Experiment gives AgCrS2 (R3m) an ordered moment of 2.66 μB (for Cr, at 1.5 K, by neutron diffraction, on a powder).
Q: What does DFT-PBE give for AgCrS$_2$ [R3m] (uniaxial [1$\bar{1}$00] strain of +1.5%, laterally clamped)?
A: The largest spin moment on one atom is 3.236 μB.

Task: estimate the DFT-PBEsol result for NiAl$_2$O$_4$ [Fd$\bar{3}$m] ([110] axis strained uniaxially by +0.75%).
Answer: largest spin moment on one atom 1.562 μB, energy relative to the unstrained cell 0.217 meV/atom and uniaxial stress, positive in tension 1.107 GPa

Q: What does PBE+U give for Eu$_3$Ni$_3$Sb$_4$ [I$\bar{4}$3d]?
A: The largest spin moment on one atom is 6.700 μB.

Q: What does hybrid DFT (HSE06) give for thortveitite-type Mn2P2O7 [C2/m] (+0.5% biaxial strain in the (100) plane)?
A: The largest spin moment on one atom is 4.598 μB.

Task: estimate the PBE+U result for BaMn$_2$O$_4$ [Cmcm].
Answer: largest spin moment on one atom 3.960 μB

Task: estimate the DFT-PBEsol result for LaCeLi$_2$Sn$_2$ [P$\bar{6}$m2] (in the unit cell of LaCeCu$_2$Sn$_2$).
Answer: largest spin moment on one atom 0.656 μB

Q: What does DFT (r2SCAN) give for Cu$_4$VO$_4$ [P$\bar{1}$]?
A: The largest spin moment on one atom is 1.050 μB.

Q: What does DFT-PBE give for Co$_2$PbSb [Amm2]?
A: The largest spin moment on one atom is 1.150 μB.

Task: estimate the SCAN result for VSe [Fm$\bar{3}$m] (rock-salt (B1) input geometry) (remark: not the ground state).
Answer: largest spin moment on one atom 2.649 μB

Task: estimate the DFT-PBE result for cubic CaVO$_3$ (remark: doubtful).
Answer: largest spin moment on one atom 0.000 μB and spin polarisation near the Fermi level 8.22 %

Q: What does DFT (r2SCAN) give for Mg3CoSi2O8 [Imma]?
A: The largest spin moment on one atom is 2.680 μB.

In experiments on CuCrO2 (R-3m), the ordered moment is 2.8 μB (single crystal, for Cr, 5 K, neutron diffraction).
Task: estimate the DFT-PBEsol result for CuCrO2 [C2/m].
Answer: largest spin moment on one atom 2.661 μB

Q: What does DFT-PBE give for HfZr$_2$VO$_8$ [Pmm2]?
A: The largest spin moment on one atom is 0.878 μB.

Task: estimate the DFT-PBEsol result for a 2D form of CrOCl.
Answer: largest spin moment on one atom 2.832 μB

Task: estimate the r2SCANh result for hexagonal Gd2O3 [P-3m1].
Answer: largest spin moment on one atom 6.779 μB

Task: estimate the DFT (r2SCAN) result for FeNi$_2$TeO$_6$ [R3].
Answer: largest spin moment on one atom 3.960 μB

Task: estimate the DFT (r2SCAN) result for Cs$_3$Cr$_5$O$_9$ [P31m].
Answer: largest spin moment on one atom 3.060 μB

Experimentally, unstrained Co3O4 (normal spinel, Fd-3m) has an ordered moment of 3.02 μB (for Co).
Q: What does DFT-PBEsol give for spinel Co$_3$O$_4$ ((111) plane strained biaxially by +2.4%)?
A: The largest spin moment on one atom is 2.206 μB and the mean in-plane stress, positive in tension is 8.201 GPa.

Task: estimate the DFT (LDA) result for LiNbO3-type MnSnO$_3$.
Answer: largest spin moment on one atom 4.233 μB

Q: What does PBE+U give for Fe3MnSiO7 [P63]?
A: The largest spin moment on one atom is 3.740 μB.

Task: estimate the LDA (VWN)+U result for CoNiF$_4$ [Cmmm] ((001) plane strained biaxially by +3.6%).
Answer: largest spin moment on one atom 2.736 μB

Task: estimate the PBE+U result for LiFeHf$_2$O$_6$ [R3].
Answer: largest spin moment on one atom 4.296 μB

Task: estimate the DFT-PBE result for Cu$_2$MnHfS$_4$ [I$\bar{4}$2m] (remark: not the ground state).
Answer: largest spin moment on one atom 4.263 μB

Q: What does DFT (LDA) give for MgMn$_2$Se$_4$ [Fd$\bar{3}$m]?
A: The largest spin moment on one atom is 2.103 μB.

Task: estimate the DFT (r2SCAN) result for Mn3Ni4AgO12 [R-3].
Answer: largest spin moment on one atom 3.230 μB

Q: What does hybrid DFT (HSE06) give for cubic perovskite PbVO$_3$?
A: The largest spin moment on one atom is 1.156 μB.

Q: What does PBE+D3(BJ) give for BiVS$_4$ [P2/m]?
A: The largest spin moment on one atom is 0.027 μB and the spin polarisation near the Fermi level is 29.98 %.

As measured, unstrained NiF2 (rutile, P42/mnm) has an ordered moment of 2 μB (for Ni).
Q: What does DFT-PBEsol give for rutile NiF2 [P42/mnm] (+2.4% biaxial strain in the (001) plane, other dimensions held)?
A: The largest spin moment on one atom is 1.626 μB and the mean in-plane stress, positive in tension is 5.532 GPa.

Q: What does PBE+U give for KNaFeF$_4$ [I4mm]?
A: The largest spin moment on one atom is 3.621 μB.

Q: What does DFT-PBE give for Sr$_3$Co$_8$Tl$_2$Sn [Pnnm]?
A: The largest spin moment on one atom is 1.670 μB.

In experiments on unstrained CuMnO2 (triclinic, magnetically ordered, P-1), the ordered moment is 3.05 μB (powder, for Mn, earlier neutron diffraction).
Q: What does DFT-PBEsol give for CuMnO2 [P-1] (+4.5% biaxial strain in the (001) plane, other dimensions held)?
A: The largest spin moment on one atom is 3.569 μB, the energy relative to the unstrained cell is 29.54 meV/atom and the mean in-plane stress, positive in tension is 8.978 GPa.

Task: estimate the PBE+U result for MnV$_3$F$_{14}$ [C2/m].
Answer: largest spin moment on one atom 4.650 μB